Computed values

* Bi2 Co12 Fe10 Na1 (Pmmm, orthorhombic): r2SCAN meta-GGA volume 14 Å³ per atom
* Bi2GaZrVO9 (P1): r2SCAN+rVV10 volume 13 Å³ per atom
* Mg5 Tl3 (P63/mcm, hexagonal): r2SCAN meta-GGA volume 24 Å³ per atom
* Cu1 F7 Hf1 (P21, monoclinic): r2SCAN+rVV10 volume 12 Å³ per atom
* H2 Rb1 Zn1 (P4/mbm, tetragonal): r2SCAN+rVV10 volume 22 Å³ per atom
* Al1 Na3 O3 (C2/m, monoclinic): r2SCAN meta-GGA volume 13 Å³ per atom
* S2 Ti1 (P-3m1, trigonal): r2SCAN meta-GGA volume 20 Å³ per atom [measured: volume 18.96 Å³/atom (diffraction)]
* BaPdPt2 (R-3m): r2SCAN meta-GGA volume 20 Å³ per atom